DFT results

r²SCAN+rVV10 run on C6H3Cl3 in C2/c, at 3 GPa finished: electron effective mass = 2.26 m₀
GGA-PBEsol run on chalcopyrite CdGeAs2, at 0.5 GPa finished: volume = 24.9 Å³ per atom
r²SCAN run on MnPtTe in R3m, #160 finished: DOS within ~0.4 eV of E_F = 0.176 states/eV per atom, highest spin moment of any atom = 4.293 μB
vdW-DF2 run on Y2MnFe3Ge4 in C222, #21 finished: magnetic moment = 0.44 μ_B/atom
rSCAN run on BiTe in P6_3/mmc, #194 (remark: doubtful) finished: DOS within ~0.2 eV of E_F = 0.825 states/eV per atom, ΔE relative to the B1 phase = 180.2 meV/atom
HSEsol run on Pt4MgGa5 in Cm, #8 finished: DOS within ~0.2 eV of E_F = 0.211 states/eV per atom
HSE06 run on Sb2GaP2As in Immm, at 10 GPa finished: DOS within ~0.2 eV of E_F = 0.298 states/eV per atom
GGA-PBEsol run on L12 TiAl3 in Pm-3m, #221, (001) in-plane biaxial strain of +1.5% finished: DOS within ~0.2 eV of E_F = 0.606 states/eV per atom, mean carrier speed at the Fermi energy = 5.108 10⁵ m/s, strain energy per atom = 4.352 meV/atom, average of the two in-plane principal stresses (tension taken as positive) = 3.131 GPa
TASK run on SrCaCd2O4 in I4/mmm, #139, at the lattice parameters of SrCaCu2O4 finished: DOS within ~0.2 eV of E_F = 0.103 states/eV per atom
r²SCAN run on Ruddlesden–Popper Li2SrNb2O7 in I4/mmm, #139 finished: calculated band-gap energy = 2.02 eV
r²SCAN run on Au5Si in Amm2, #38 finished: volume = 17.3 Å³ per atom
r²SCAN run on AgGaSe2 in Ibam, #72 finished: hole eff. mass (directional harmonic avg.) = 0.901 m₀
SevenNet-l3i5 (machine-learned potential) run on InAl2Ga2P3As2 in Cm finished: formation energy from the elements = -0.43 eV per atom
RPA@PBEsol run on Rh2Pd in P-3m1, #164 (remark: doubtful: it includes the strain energy of another functional's geometry) finished: formation energy from the elements = 0.06 eV per atom
HSE06 run on DyPdAl2 in Cmcm, #63 finished: DOS within ~0.2 eV of E_F = 0.368 states/eV per atom, electron spin polarization in an energy window around E_F = -21.22 %, highest spin moment of any atom = 5.093 μB
GGA-PBEsol run on NiCoAl4 in P3m1, #156 finished: reflectance at 589 nm = 60.48 %, n(589 nm) = 2.721, optical constant k at λ = 589 nm = 3.701, n(193 nm) = 0.711, optical constant k at λ = 193 nm = 2.237
B3PW91 run on Bi2Si3O9 in P6_3/m, #176 finished: calculated lowest direct bandgap = 5.373 eV
MACE-MPA-0+D3(BJ) (machine-learned potential) run on Ga5Al3Te3Se5 in P3m1, #156, +2.4% [11-20]/[1-100] shear strain finished: strain energy per atom = 1.210 meV/atom, σ_shear = 0.606 GPa
r²SCAN run on VTaSiC3 in P3m1, #156, ε_[1-100] = -0.5%, uniaxial finished: DOS within ~0.2 eV of E_F = 0.434 states/eV per atom, strain energy per atom = 0.305 meV/atom, applied uniaxial stress (σ > 0 for tension) = -1.526 GPa
r²SCAN+SOC run on NbW7 in P4/mmm, #123, at 4 GPa finished: DOS within ~0.2 eV of E_F = 0.340 states/eV per atom
r²SCAN run on Zr6GaP2 in P-62m, #189 finished: volume = 19.4 Å³ per atom
MACE-MPA-0 (machine-learned potential) run on AgAlZrTe4 in I-4 finished: bulk elastic modulus = 12 GPa
TPSSh run on SiO2 in P2_12_12_1, #19 finished: calculated lowest direct bandgap = 7.084 eV; vs measured: SiO2 (P42/mnm): optical gap 8.75 eV (single crystal, 290 K, optical absorption threshold)
HISS+SOC run on C4F4S3 in P-1, #2 finished: calculated band-gap energy = 4.15 eV